First-principles data

We ran HISS+SOC on ordered In₀.₅Al₀.₅Sb [P4̄m2, tetragonal] and found that its calculated band gap is 1.3 eV.
When ScLaPt₂Al₂ [P3̄m1, trigonal] (at 8 GPa) is calculated with WC, the calculated band gap is 0.0 eV.
When HfZr₂PbO₈ [I4̄2m, tetragonal] is calculated with HSE06 hybrid DFT, the calculated band gap is 3.6 eV.
We ran evGW0@PBEsol on LiZn₂AlO₄ [I4̄2m, tetragonal] and found that its calculated band gap is 5.0 eV.
We ran HSE06 hybrid DFT on MnFe₂Co₃ [P4/mmm, tetragonal] (-2.4% biaxial strain in the (110) plane) and found that its calculated band gap is 0.0 eV.
We ran HSE06 hybrid DFT on InAl₂As₃ [Pmn2₁, orthorhombic] and found that its calculated band gap is 1.7 eV.
We ran HSE06 hybrid DFT on InGaAl2N4 [R-3m] (+2% biaxial strain in the (0001) plane, other dimensions held) and found that its calculated band gap is 3.0 eV.
When MgZnSn2As4 [I-4] (+1% biaxial strain in the (100) plane) is calculated with HSE06 hybrid DFT, the calculated band gap is 0.9 eV.
We ran PBEsol+DMFT on VAl2 [Cmmm] and found that its calculated band gap is 0.0 eV.
We ran GW (G0W0@r2SCAN) on ordered K₁.₅Na₁.₅H₂F [Cm, monoclinic] and found that its calculated band gap is 6.2 eV.
We ran DFT-LDA on BeSnP₂ [I4̄2d, tetragonal] and found that its calculated band gap is 0.9 eV.
In experiments on Hf3N4 (I-43d), the band gap is 1.8 eV (at an unstated temperature, by x-ray absorption and emission). We ran r2SCAN+SOC on Hf₃N₄ [Pnma, orthorhombic] and found that its calculated band gap is 1.4 eV.